Calculated properties

- orthorhombic GaSeCl [Pnnm]: HSE06+D3 formation energy -1.0 eV per atom
- trigonal La3Al12Sb14 [P-3m1], ISPIN = 1: r²SCAN theoretical density 4.64 g/cm3, E_coh per atom 3.58 eV per atom, density of states at the Fermi level 0.135 per eV per atom
- LiY2AlB8 [Amm2], (102) surface: r²SCAN surface formation energy 2.0 J/m2
- monoclinic SnTa2O6 [Pc]: r²SCAN formation energy -2.6 eV per atom
- trigonal Ra2Ni2Cu [P-3m1]: r²SCAN compression modulus 28 GPa
- rhombohedral CrRh3O6 [R-3]: r²SCAN maximum magnetic moment on an individual atom 2.36 μB, J_s 0.00 T, FM stabilisation energy against the most favourable competing order -4 meV per magnetic atom
- orthorhombic Na2Cu3Se3 [Cmcm]: r²SCAN+rVV10 lowest principal plasma energy 0.23 eV, intermediate-to-maximum principal plasma frequency ratio 0.82, α_sol (flat surface) 63 %, T_vis (daylight, 10 nm thick film) 95 %, plasmonic quality factor −ε_1/ε_2 at 633 nm 0.00, reflectivity R(λ = 633 nm) 7 %
- ZnFeGaO4 [Imma]: r²SCAN+U modulus of rigidity 81 GPa, Young's modulus of elasticity 212 GPa
- N [P42/mnm]: HSE06 theoretical electronic band gap 9.2 eV; vs experimental value: N2 (Pa-3): optical gap 8.5 eV (film, 6 K, VUV absorption)
- ZnGeAs2 [Pmc21]: r²SCAN+rVV10 formation energy -0.2 eV per atom; vs experimental value: ZnGeAs2 (I-42d): formation enthalpy -73.2 kJ/mol
- rhombohedral Mg3W2Mo3N10 [R3m], temperature: 300: Boltzmann equation in r²SCAN average phonon broadening relative to mode frequency at 300 K from the BTE with the r2SCAN functional 0.37 %, coherence fraction κ_C/(κ_P + κ_C) at 300 K from r2SCAN BTE calculations 0.29 %
- monoclinic CsKIn2Sb8 [C2], (10-2) face: r²SCAN+rVV10 surface formation energy 0.5 J/m2
- rhombohedral (SOF3)(BF4) [R3m]: the Bethe-Salpeter equation for an X-ray absorption spectrum (on r²SCAN's bands) σ_abs at the first S K-edge XAS peak (BSE) 1.29 Mb
- Lu2O3 [Amm2]: PBE0 volume 16 Å^3/atom; vs experimental value: Lu2O3 (I213): volume 14.02 Å³/atom (diffraction)
- orthorhombic palladium disulfide [Pnnm]: r²SCAN volume 20 Å^3/atom; vs experimental value: PdS2 (Pbca): volume 18.99 Å³/atom (diffraction)
- tetragonal ordered In0.8Ga0.2Pb [P4/m], spin-orbit: if heavy: Eliashberg theory (on r²SCAN's linear response, with PBEsol's spin-orbit correction) ξ_clean (r²SCAN, incl. spin-orbit coupling correction, if any) 34 nm, spread of the SC gap Δ(k) over the FS (r2SCAN, incl. any SOC correction) 13 %, product λ⟨ω²⟩ of EPC constant and mean square phonon frequency in r2SCAN, with any SOC correction 58 meV²
- orthorhombic LiTb2Ir2 [Immm]: the Hubbard-I limit (on PBEsol, with multiplets scaled to measurement) valency of the f-element ion within the Hubbard-I approximation 3, Hubbard-I excitation energy for fⁿ → fⁿ⁺¹ + valence-band hole 3.8 eV
- orthorhombic BaCu2O4 [Cmmm], temperature: 300: HSE06 κ_ph at 300 K along the most thermally conductive direction, from the BTE at the HSE06 level 31.12 W/(m·K), direction-averaged LTC in the isotopically pure limit at 300 K (phonon BTE at the HSE06 level) 13.54 W/(m·K), relative weight of the four-phonon channel in the scattering of phonons that carry heat, from HSE06-based Boltzmann transport at 300 K 9.9 %, thermal-conductivity-weighted median phonon mean free path at 300 K from HSE06 BTE calculations 14.8 nm, HSE06 lattice thermal conductivity in the a direction at 300 K from the phonon BTE 31.12 W/(m·K), κ_ph,b (300 K, HSE06 BTE) 3.81 W/(m·K)
- cubic BeS3 [I-43m], (100) face: r²SCAN (remark: may be polar) surface formation energy 0.4 J/m2
- orthorhombic HfSn3O8 [Pmmm]: r²SCAN volume 12 Å^3/atom
- beta-zinc pyrophosphate: HSE06 magnetic moment 0.0 μB per atom
- rhombohedral YZnAsO [R-3m]: r²SCAN+rVV10 compression modulus 102 GPa
- FeCo6Pt3 [C2/m]: r²SCAN formation energy -0.1 eV per atom
- Ti3TcZn [I4mm]: r²SCAN formation energy -0.3 eV per atom
- cubic Sc3RuN [Pm-3m]: r²SCAN formation energy -1.0 eV per atom
- tetragonal ThRuAsO [P4/nmm]: r²SCAN theoretical electronic band gap 0.0 eV
- B2 MgAg [Pm-3m]: r²SCAN formation energy -0.2 eV per atom; vs experimental value: formation enthalpy -37 kJ/mol
- CdZnGe2P4 [I-4]: HSE06+D3 volume 20 Å^3/atom
- cubic V6CoAl [Pm-3]: r²SCAN formation energy -0.2 eV per atom
- cubic Ca7MgPd [F-43m]: r²SCAN, for the best-conducting or the mean polarisation energy of the first plasmon for the polarisation of highest conductivity or averaged over polarisations 8.83 eV
- tetragonal Th3Sn2S3 [I4/mmm]: r²SCAN+rVV10, with independent particles k_film(193 nm) 2.00, refractive index n of the film at 193 nm 1.96, thickness for OD 3 at 193 nm 53 nm
- monoclinic ordered SiTe0.5S1.5 [P21]: r²SCAN+rVV10 r2SCAN-BTE phonon thermal conductivity at 300 K, maximised over all directions 3.45 W/(m·K)